Simulation summary

We ran PBE on monoclinic WCr₃O₈ in Pm (ε_biax = -0.5% in the (001) plane) and found that its calculated band gap is 0.00 eV. When LiAu2N in P4/mmm is calculated with LDA, the volume is 16.8 Å³ per atom. When trigonal InB₂AlN₄ in P3m1 is calculated with PET-OMAD-S (machine-learned potential) (remark: without LO-TO splitting), the highest zone-center phonon is 1139 cm⁻¹. We ran PBE on PtHg2GaPb2 in R-3m and found that its lattice constant a is 4.726 Å, its lattice constant c is 24.52 Å, its density is 11.34 g/cm³, its mean distance to the nearest neighbour is 2.924 Å, its shortest distance from Hg to its first shell of neighbours is 2.932 Å and its longest distance from Hg to its first shell of neighbours is 3.472 Å. We ran LDA on tetragonal NiCo₂Si₃ in P4/mmm and found that its calculated band gap is 0.00 eV. When a 2D sheet of MnBi₂Se₄ is calculated with PBE, the largest spin moment on one atom is 4.287 μB. We ran PBE+SOC on omega-phase Zr and found that its density of states within about 0.2 eV of the Fermi level is 0.948 states/eV per atom and its mean Fermi velocity is 3.425 10⁵ m/s. When ZrSiO4 in F-43m is calculated with LDA (remark: without LO-TO splitting), the highest zone-center phonon is 1062 cm⁻¹. When ZrSiO4 (zircon, tetragonal, I41/amd) is measured, the highest zone-centre phonon is 1008 cm⁻¹ (Raman spectroscopy). When rhombohedral CdZnSeTe in R3m is calculated with PBE, the lattice constant a is 4.377 Å, the lattice constant c is 21.40 Å, the density is 5.392 g/cm³ and the mean distance to the nearest neighbour is 2.581 Å. When a sheet of As (+1% biaxial strain in its plane) is calculated with PBEsol (remark: doubtful: the gap is so narrow that the bands may be crossed or inverted), the calculated smallest direct gap is 0.128 eV. We ran PBEsol on monoclinic SrHfTa₂O₈ in Cm (ε_biax = -1.5% in the (001) plane) and found that its hole mass (harmonic mean over directions) is 2.086 m_e, its energy relative to the unstrained cell is 4.648 meV/atom and its mean in-plane stress, positive in tension is -3.465 GPa. When Ti2NbAlC2 in P3m1 (at 12 GPa) is calculated with r2SCAN, the volume is 12.2 Å³ per atom.